DFT results

* Cd2HgS2Te in P3m1: Stillinger-Weber (force field) G_Hill 26.06 GPa, E_Hill 67.19 GPa, elastic constant C11 85.50 GPa, elastic constant C12 32.85 GPa, elastic constant C13 35.49 GPa, elastic constant C33 101.0 GPa
* InGaS3 in Cc: PBEsol G_Hill 16.73 GPa, E_Hill 41.39 GPa, Poisson's ratio (Voigt–Reuss–Hill average) 0.237, longitudinal wave velocity of the polycrystalline aggregate 3.519 km s⁻¹, transverse acoustic velocity vT in polycrystalline form 2.066 km s⁻¹
* zinc-blende GeC in F-43m: PBEsol G_Hill 151.5 GPa, E_Hill 357.1 GPa, ΔH_mix from the Fd-3m end members Ge and C 364.9 meV/atom, Poisson's ratio (Voigt–Reuss–Hill average) 0.178, longitudinal wave velocity of the polycrystalline aggregate 8.094 km s⁻¹, transverse acoustic velocity vT in polycrystalline form 5.063 km s⁻¹
* Cu2GaBSe4 in I-4, #82: MACE-MPA-0 (machine-learned potential) G_Hill 29.01 GPa, E_Hill 76.38 GPa, elastic constant C11 94.15 GPa, elastic constant C12 55.89 GPa, elastic constant C13 57.34 GPa, elastic constant C33 94.27 GPa
* In3Ga2P2As3 in R3m: MACE-MPA-0+D3(BJ) (machine-learned potential) G_Hill 25.71 GPa, E_Hill 67.89 GPa, elastic constant C11 104.0 GPa, elastic constant C12 44.52 GPa, elastic constant C13 37.44 GPa, elastic constant C33 119.8 GPa
* ordered Ta0.5Nb0.5 in Pm-3m, #221: PET-MAD-S 1.6 (machine-learned potential) G_Hill 26.08 GPa, E_Hill 73.00 GPa, ΔH_mix from the Im-3m end members Nb and Ta -6.245 meV/atom
* β-germanium nitride in P6_3/m, #176: PBE G_Hill 78.87 GPa, E_Hill 205.6 GPa, elastic constant C11 281.4 GPa, elastic constant C12 143.4 GPa, elastic constant C13 84.08 GPa, elastic constant C33 385.4 GPa; vs lab value: Ge3N4 (Fd-3m): shear modulus = 188 GPa (laser ultrasonics)
* ordered AlAs0.5Sb0.5 in P3m1, #156: PBE G_Hill 32.33 GPa, E_Hill 81.35 GPa, elastic constant C11 102.6 GPa, elastic constant C12 36.33 GPa, elastic constant C13 26.53 GPa, elastic constant C33 121.0 GPa
* aluminum antimonide (AlSb): PET-OMAD-S+D3(BJ) (machine-learned potential) G_Hill 30.22 GPa, E_Hill 76.94 GPa, elastic constant C11 83.28 GPa, elastic constant C12 43.09 GPa, elastic constant C44 39.73 GPa, Poisson's ratio (Voigt–Reuss–Hill average) 0.273; vs lab value: shear modulus = 31.9 GPa, Young's modulus = 83 GPa (polycrystal, 298 K), C11 = 89.4 GPa (ZnS type, single crystal, adiabatic), C12 = 44.3 GPa (300 K), C44 = 41.6 GPa (cubic ZnS structure), Poisson's ratio = 0.33 (zincblende)
* La2AlGaO6 in R-3, #148: MACE-MPA-0+D3(BJ) (machine-learned potential) (remark: doubtful: the cell is unstable against strain in DFT) G_Hill 93.43 GPa, E_Hill 240.4 GPa, Poisson's ratio (Voigt–Reuss–Hill average) 0.287, longitudinal wave velocity of the polycrystalline aggregate 6.756 km s⁻¹, transverse acoustic velocity vT in polycrystalline form 3.694 km s⁻¹, Debye characteristic temperature from elastic data 544.7 K
* ordered Zn0.75Cd0.25O in P-43m, #215: SevenNet-0 (machine-learned potential) G_Hill 31.53 GPa, E_Hill 87.03 GPa, Γ-point frequency of the computational cell's topmost phonon branch 484.7 cm⁻¹, ΔH_mix relative to ZnO (F-43m) and CdO (F-43m) 19.08 meV/atom, Poisson's ratio (Voigt–Reuss–Hill average) 0.380, longitudinal wave velocity of the polycrystalline aggregate 5.333 km s⁻¹
* InAlO3 in R3c, #161: MACE-MPA-0 (machine-learned potential) G_Hill 91.25 GPa, E_Hill 231.6 GPa, elastic constant C11 344.3 GPa, elastic constant C12 148.3 GPa, elastic constant C13 84.70 GPa, elastic constant C33 231.4 GPa